C10H10O2S2 (C2/c): calculated and measured properties

Volume. Measurements give 10.54 Å³/atom (153 K, diffraction). Calculations give 10.54 Å³/atom with HSE06+D3, 10.11 Å³/atom with r²SCAN+rVV10, 10.21 Å³/atom with r²SCAN+D3(BJ), 10.2 Å³/atom with rVV10 and 9.717 Å³/atom with PET-OMAD-S+D3(BJ) (machine-learned potential).